Simulation summary

We ran LDA on LiTaO3 (C2/c) (remark: doubtful: it includes the strain energy of another functional's geometry) and found that its formation energy per atom is -2.97 eV per atom. In the lab, LiTaO3 (rhombohedral, R3c) shows a formation enthalpy of -1416 kJ/mol (powder, 298 K, oxide melt solution calorimetry with thermochemical cycle).
When ZrTaTi2Si4 (Pmmm) is calculated with PET-OMat-S (machine-learned potential), the formation energy per atom is -0.45 eV per atom.
When MgZn2-type TiZn2 is calculated with LDA, the volume is 13.9 Å³ per atom. Experimentally, TiZn2 (P63/mmc) has a volume of 15.19 Å³/atom (diffraction).
When MgZnO2 (P3m1) (-3% uniaxial strain along [0001]) is calculated with SevenNet-l3i5 (machine-learned potential), the strain energy is 3.495 meV per atom and the applied uniaxial stress (σ > 0 for tension) is -2.788 GPa.
When TiNbCuAl5 (P4/mmm) (-2% biaxial strain in the (001) plane) is calculated with PET-MAD-S 1.6 (machine-learned potential), the volume is 14.9 Å³ per atom.
When fcc Fe (Fm-3m) is calculated with PBE (remark: not the ground state), the net spin moment is 1.05 Bohr magnetons per atom. When Fe (fcc, Fm-3m) is measured, the saturation moment per atom is 2.5 μB (film, metastable fcc, epitaxial, high-spin, lattice constant 3.65 A).
When Ti2NbCo8Cu (Pmm2) (biaxial ε∥ = +2%, (001) plane) is calculated with MACE-MPA-0 (machine-learned potential), the volume is 12.6 Å³ per atom.
We ran LDA on a sheet of BiSbSe3 (ε_biax = +1% in plane) and found that its min. optical phonon freq. at Γ (imag. as negative) is 48.89 1/cm.
When cementite-type Co3C (uniaxially strained by -2.4% along [100]) is calculated with PBEsol, the cell parameter a is 4.760 Å, the lattice parameter b is 6.629 Å, the lattice constant c is 4.403 Å, the crystallographic density Dx is 9.026 g/cm³, the ⟨dNN⟩ is 1.914 Å and the min. C–1NN distance is 1.891 Å. Experiment gives Co3C (Pnma) a = 4.993, b = 6.707, c = 4.444 Å (diffraction reference data, on the paper's own axes). Experiment gives unstrained Co3C (Pnma) a density of 8.07 g/cm³ (X-ray density).
We ran SCAN on vacancy-ordered double perovskite Rb2SnCl6 (Fm-3m) and found that its formation energy per atom is -1.74 eV per atom. In the lab, it shows a formation enthalpy of -1529 kJ/mol, or -1.761 eV/atom (single crystal, 298 K).
When ordered In0.25Ga0.5Al0.25Sb (Pmm2) is calculated with HSE06, the theoretical energy gap is 0.74 eV.
We ran LDA on WMoCo3Ru3 (P-6m2) (at 20 GPa) and found that its electronic DOS in a window of about ±0.2 eV centered on the Fermi energy is 0.754 states/eV per atom.
We ran PET-OMat-S (machine-learned potential) on ordered RbCl0.6Br0.4 (Immm) (remark: without LO-TO splitting) and found that its maximum zone-center phonon frequency (no LO-TO splitting) is 131 1/cm.
We ran PBE+D3(BJ) on Sn3PtS6Se2 (Cm) (external pressure of 2 GPa) and found that its directionally averaged hole effective mass (harmonic mean) is 0.532 m_0.
When FeHf2NbO8 (Cmm2) is calculated with PBE, the maximum local spin moment is 3.971 μB.
We ran LDA on MgSnN2 (R3m) (+3% (11-20) biaxial strain, out-of-plane dimension fixed) (remark: without LO-TO splitting) and found that its maximum zone-center phonon frequency (no LO-TO splitting) is 636 1/cm.